Calculated properties

| compound | symmetry | theory | result | expt. |
|---|---|---|---|---|
| Y3GeO7 | C222_1, No. 20 | r2SCAN | mean Bader basin volume (Y) 12.2 Å³; mean Bader basin volume (Ge) 6.3 Å³; mean Bader basin volume (O) 13.7 Å³ | - |
| Co3Ir | P-6m2 | r2SCAN | reflectance (450 nm) 67 %; reflectance (550 nm) 68 %; reflectance (633 nm) 70 %; reflectance (650 nm) 69 % | - |
| AlAu3Cu4 | Immm, No. 71 | r2SCAN | volume 14.1 Å³ per atom | - |
| AgV3 | Cmmm, No. 65 | r2SCAN | energy of formation 0.15 eV per atom | - |
| BaNaSbSe3 | P2_1/c, No. 14 | r²SCAN+rVV10 | hole mass (at 5° from a) 1.8 m_e; hole mass (along b) 2.1 m_e; hole mass (at 5° from the normal to the ab plane) 2.9 m_e | - |
| GaMgLa | P-62m, No. 189 | r2SCAN | bulk modulus 53 GPa | - |
| HfCsPS5 | P-1, No. 2 | r²SCAN+rVV10 | electron mass (along b) 0.57 m_e; electron mass (at 14° from c) 13 m_e; electron mass (at 6° from the normal to the bc plane) 37 m_e | - |
| ScPO4 | Cmcm, No. 63 | HSE06 | calculated band gap 5.43 eV | ScPO4 (I41/amd): optical gap 7.0 eV (single crystal, excitonic) |
| InAg2Sr2 | C2/m, No. 12 | r2SCAN | interband ε2 (3 eV) 4.6; interband ε2 (5 eV) 3.5 | - |
| Mo3MgS4 | P-1, No. 2 | r2SCAN | nearest neighbours (Mo–S) 2.40 Å; nearest neighbours (Mg–S) 2.44 Å | - |
| CrTiGeC | P-3m1, No. 164 | r2SCAN | plasma frequency 3.32 eV; rms Fermi velocity 3.78 ×10⁵ m/s; resistivity times mean free path 18.7 ×10⁻¹⁶ Ω m²; lowest plasma frequency 2.08 eV; highest plasma frequency 3.79 eV; resistivity times mean free path along best axis 14.6 ×10⁻¹⁶ Ω m² | - |
| Sr8P5F | I-4, No. 82 | r²SCAN+rVV10 | field gradient Vzz (F) -0.74 ×10²¹ V/m²; field gradient's asymmetry (F) 0.00 | - |
| Co3SmP2 | Pmmn, No. 59 | r2SCAN | mean Bader charge (Sm) 1.54 e; mean Bader charge (Co) 0.03 e; mean Bader charge (P) -0.82 e | - |
| CuC10N3H9Cl2 | C2 | r²SCAN+rVV10 | site moments (Cu) 0.60 μB; site moments (Cl) 0.07 μB | - |
| Ga3Pt4La2Ca | P-4m2, No. 115 | r2SCAN | electrons per atom (filled shells, La 5d) 2.0; band centre from the Fermi level (filled shells, La 5d) -2.78 eV; electrons per atom (filled shells, La 4f) 0.2; band centre from the Fermi level (filled shells, La 4f) -2.24 eV; electrons per atom (filled shells, Pt 5d) 9.0; band centre from the Fermi level (filled shells, Pt 5d) -3.51 eV | - |
| AlZnCa | Pnma, No. 62 | r2SCAN | reflectance (450 nm) 59 %; reflectance (550 nm) 64 %; reflectance (633 nm) 62 %; reflectance (650 nm) 60 % | - |